Al₂In₄NSb₅ [Pm]
functional: MACE-MPA-0 (machine-learned potential)
Voigt–Reuss–Hill shear modulus: 18.64 GPa
isotropic Young's modulus in the Voigt–Reuss–Hill (VRH) scheme: 49.35 GPa
ν (Hill average): 0.324
longitudinal wave velocity of the polycrystalline aggregate: 3.689 km/s
shear sound speed (polycrystalline): 1.883 km/s
Debye temperature ΘD from the average sound velocity: 202.4 K

orthorhombic platinum monosilicide
functional: DFT-LDA
near-Fermi-level density of states (DOS, window half-width ≈ 0.2 eV): 0.232 states/eV per atom

CuCo₂Si₂ [P4/mbm]
functional: r²SCAN
near-Fermi-level density of states (DOS, window half-width ≈ 0.2 eV): 0.292 states/eV per atom

InGa3S2Te4 [P1]
functional: r²SCAN
formation energy from the elements: -0.53 eV/atom

SnAu₂MgSe₃Te [Cm]
functional: GGA-PBEsol
formation energy from the elements: -0.30 eV/atom

Pb₂Sb₂O₄IBr [Pm]
functional: GGA-PBEsol
formation energy from the elements: -1.22 eV/atom

KRbSb₂S₄ [C2]
functional: GGA-PBEsol
remark: without LO-TO splitting
highest optical phonon frequency at Γ: 327 1/cm

HfTe [I4₁md]
functional: r²SCAN
total-energy difference E − E_P6̄m2: 25.45 meV/atom

V₄WSc [F4̄3m]
functional: optB88-vdW
remark: doubtful: the average over energy may be far from the value at the Fermi level itself, and can even change the other way
near-Fermi-level density of states (DOS, window half-width ≈ 0.2 eV): 1.856 states/eV per atom

GaV₂ [I4/mmm]
functional: r²SCAN
Debye temperature ΘD from the average sound velocity: 505.0 K

Al₄CuMo₃ [P4/mmm]
functional: GGA-PBEsol
cell volume per atom: 14.4 Å³/atom

GeTiO4 [Cmmm], on the lattice of GeSiO4
functional: PET-OMAD-S+D3(BJ) (machine-learned potential)
lowest Γ-point phonon frequency excluding acoustic modes (imaginary reported as negative): -155.8 1/cm

LiCd2InSe4 [I-42m]
functional: AM05
average electron effective mass: 0.14 m0

HgAcO₆I [P312], ε_biax = -1.5% in the (0001) plane
functional: MACE-MPA-0 (machine-learned potential)
cell volume per atom: 15.9 Å³/atom

CZSiS [Pc], ε_biax = -1.2% in the (100) plane
functional: r2SCAN+D3(BJ)
cell volume per atom: 17.4 Å³/atom
expt.: unstrained Cu2ZnSiS4 (Pmn21): volume 18.26 Å³/atom (296 K, diffraction)

GaRuGe [F4̄3m]
functional: HISS
near-Fermi-level density of states (DOS, window half-width ≈ 0.2 eV): 0.468 states/eV per atom
Fermi-surface average of vF: 8.492 10⁵ m/s